compound  space group  case  theory  computed widest DOS gap near the Fermi level EF [eV]  computed occupied-unoccupied gap [eV]  observed
Sn2Ge2SeTe3  Pm, no. 6  Bi substituting for Sn (8-fold site), 1-in-8 replacement  r²SCAN  0.307  0.000  -
InGa3N4  P3m1, no. 156  -  PBE  0.573  0.573  In0.25Ga0.75N (alloy, wurtzite, P63mc): band gap = 2.71 eV (film, spectroscopic ellipsometry)
tungstenite (WS2)  P63/mmc, no. 194  neutral O at an interstitial site, biaxial ε∥ = +2% on (0001), 24 atoms/cell  HSE06  1.004  1.004  undoped WS2 (P63/mmc): band gap = 1.35 eV (indirect, bulk)
InAlN2  P3m1, no. 156  -  HSE06  1.313  1.313  Al0.5In0.5N (alloy, wurtzite, P63mc): optical gap = 2.56 eV (film, sputtered on sapphire, degenerate n-type 10^20-10^21 cm-3, Burstein-Moss shifted)